DFT results

orthorhombic Al₂RuW (Amm2), lattice parameters set to WRuIr₂ values
functional: DFT (PBEsol)
density of states within about 0.2 eV of the Fermi level: 0.731 states/eV per atom

CsTaTeO6 (P312)
functional: r2SCAN+rVV10
energy of formation: -2.1 eV/atom

monoclinic Sn₂Pb₂Se₂TeS (Cm)
functional: DFT (PBEsol)
energy of formation: -0.4 eV/atom

tetragonal Ag₂TiZrSi₄ (P4mm)
functional: DFT (r2SCAN)
phonon-limited resistivity at 300 K: 42 μΩ cm

orthorhombic SnNbTa₂S₈ (Pmm2)
functional: DFT-LDA
density of states within about 0.4 eV of the Fermi level: 0.534 states/eV per atom

tetragonal CuAgPS₄ (I4̄)
functional: DFT (r2SCAN)
lowest optical phonon at the zone centre (negative if imaginary): 48.92 cm⁻¹

monoclinic Nb₂Mg₂O₇ (C2/m)
functional: HISS+SOC
volume: 13 Å³/atom

tetragonal InCsTe₂ (I4̄m2)
functional: MACE-MPA-0 (machine-learned potential)
elastic constant C44: 10.47 GPa
Poisson's ratio (Hill average): 0.286
longitudinal speed of sound in a polycrystal: 2.518 km/s
transverse speed of sound in a polycrystal: 1.377 km/s
elastic Debye temperature: 131.8 K

tetragonal LiAg₉ (P4/mmm)
functional: DFT (r2SCAN)
calculated band gap: 0.0 eV

tetragonal AuTa (P4/nmm)
functional: EAM (force field)
remark: doubtful: it relaxed to a cell whose proportions differ from the given one's by over 8%; without LO-TO splitting
top optical phonon: 136 cm-1

orthorhombic Pt₂Mo (Immm), uniaxial [100] strain of -1.5%
functional: DFT (r2SCAN)
volume: 15 Å³/atom
observed: unstrained Pt2Mo (Immm): volume 14.77 Å³/atom (diffraction)

orthorhombic MoZrSiGe (Pmm2), lattice parameters set to TiMoSiGe values
functional: hybrid DFT (HSE06)
density of states within about 0.2 eV of the Fermi level: 0.395 states/eV per atom

tetragonal Al₂MnCr₃ (P4mm), lattice parameters set to Cr₃MnGa₂ values
functional: r2SCAN+SOC
density of states within about 0.2 eV of the Fermi level: 0.655 states/eV per atom

orthorhombic Mo₆NbV (Amm2)
functional: DFT (r2SCAN)
volume: 16 Å³/atom

Pb4S6SeTe (R3m)
functional: PET-OMat-S (machine-learned potential)
shear modulus (Hill average): 3.17 GPa
Young's modulus (Hill average): 8.79 GPa
elastic constant C11: 16.73 GPa
elastic constant C12: 9.10 GPa
elastic constant C13: 11.04 GPa
elastic constant C33: 21.98 GPa

ZrIrPtNi (Pmmm)
functional: hybrid DFT (HSE06)
remark: doubtful: the cells may be in different spin or electronic states, so their differences needn't come from the stated change
volume: 15 Å³/atom

triclinic CuGeF₆ (P1̄)
functional: LDA+U
largest spin moment on one atom: 0.820 μB

orthorhombic Zn₃MgCsAs₃ (Pmm2)
functional: r2SCANh
calculated band gap: 1.1 eV

monoclinic lanthanum hafnate (C2/m)
functional: DFT (PBEsol)
shear modulus (Hill average): 24.71 GPa
Young's modulus (Hill average): 68.78 GPa
highest zone-centre vibration of the computed cell: 789.0 cm⁻¹
Poisson's ratio (Hill average): 0.392
longitudinal speed of sound in a polycrystal: 4.676 km/s
transverse speed of sound in a polycrystal: 1.973 km/s

cubic Ir₃W (Pm3̄m)
functional: BLYP
density of states within about 0.2 eV of the Fermi level: 0.801 states/eV per atom
mean Fermi velocity: 4.196 10⁵ m/s

Cu3ZnN (Pm-3m)
functional: PBEsol+D3(BJ)
remark: doubtful: it includes the strain energy of another functional's geometry
energy of formation: 0.3 eV/atom

L12 Mn₃Ge (Pm3̄m), uniaxial [001] strain of +1.2%
functional: CHGNet 0.3.0 (machine-learned potential)
remark: without LO-TO splitting
top optical phonon: 170 cm-1

trigonal AlGaAsSb (P3m1), biaxially strained by -2.4% in the (0001) plane
functional: DFT (r2SCAN)
energy relative to the unstrained cell: 14.86 meV/atom
mean in-plane stress, positive in tension: -3.967 GPa

orthorhombic ZnSr₂O₃ (Pnma), biaxially strained by +1% in the (100) plane
functional: PBE0
calculated band gap: 4.9 eV